Crystal  Symmetry  Case  Functional  Remark  Result  experiment
cesium diuranate  No. 12  -  r2SCAN meta-GGA  -  calculated bandgap 1.9 eV  -
perovskite potassium iron(II) fluoride  -  -  r2SCAN meta-GGA  -  maximum on-site magnetic moment 3.38 Bohr magnetons; magnetization 0.00 T; E(lowest non-FM order) − E(FM) -80 meV per magnetic atom  ordered moment 4.42 μB (for Fe)
AuCrS2  R-3m  -  GGA-PBE  -  net spin moment 0.0 μB/atom  -
NaMnO2  Cmcm  -  r2SCAN+rVV10  -  density 3.62 g/cm3; atomisation energy per atom 4.56 eV atom⁻¹  NaMnO2 (β, Pmmn): density 4.2 g/cm³
iron(III) tantalate  No. 13  -  r2SCAN+U  -  current spin polarization P (maximized over direction) 0.0 %; maximal altermagnetic spin-splitting energy 0.00 eV; mean altermagnetic spin-splitting energy ⟨ΔE⟩ 0.000 eV  -
CaTiN₂  No. 13  -  r2SCAN meta-GGA  -  bulk elastic modulus 146 GPa  -
ZrVSb  No. 139  -  GGA-PBEsol  -  density 7.70 g/cm3; density of states at the Fermi level 0.62 per eV per atom  -
Li₂Co₃  No. 129  -  r2SCAN meta-GGA  the magnetic order is undecided  maximum on-site magnetic moment 2.08 Bohr magnetons; magnetization 0.96 T; absolute DOS spin polarization at EF 52 %; E(lowest non-FM order) − E(FM) 1 meV per magnetic atom  -
YNi₂  No. 191  (101̄1) surface  r2SCAN meta-GGA  -  work function Φ 3.8 eV  -
europium(II) carbonate  No. 160  -  r2SCAN meta-GGA  -  calculated Eg (direct) 0.84 eV  -
AuCdSn₃  No. 166  -  GGA-PBEsol  -  net spin moment 0.0 μB/atom  -
Cu₃MnO₄  No. 58  -  r2SCAN meta-GGA  -  calculated Eg (direct) 0.81 eV  -